Rb4Pd2PoSe2S (Pmma) | vdW-DF3-opt2 | volume: 29.9 Å3/atom
SrGa2Si2As2 (R-3m) | r2SCAN+rVV10 | volume: 22.8 Å3/atom
Rh4Pd4Ge (I4/mmm) | DFT-r2SCAN | volume: 14.3 Å3/atom
TiZn2Sn (P4/mmm) | DFT-r2SCAN | volume: 16.6 Å3/atom
Ru3Pt3Ga10 (P-4n2) | DFT-r2SCAN | volume: 15.2 Å3/atom
BiNiO4 (I4_1md) | r2SCAN+U | volume: 11.7 Å3/atom
In4Ta4O3(CN2)F16 (I4mm), no spin | DFT-HSE06 | volume: 21.5 Å3/atom
beryllia (Pnma) | r2SCAN+rVV10 | volume: 7.0 Å3/atom; vs experiment: BeO (P63mc): volume = 6.90 Å³/atom (diffraction)
PtHfS4 (P-3m1) | r2SCAN+rVV10 | volume: 20.6 Å3/atom
Ti3Ni2Al (Fd-3m) | DFT-PBEsol | volume: 14.0 Å3/atom
Sr2LaO3 (C2/m) | r2SCAN+rVV10 | volume: 16.9 Å3/atom
zinc-blende cadmium(II) selenide | DFT-r2SCAN | volume: 28.8 Å3/atom; vs experiment: CdSe (P63mc): volume = 28.05 Å³/atom (diffraction)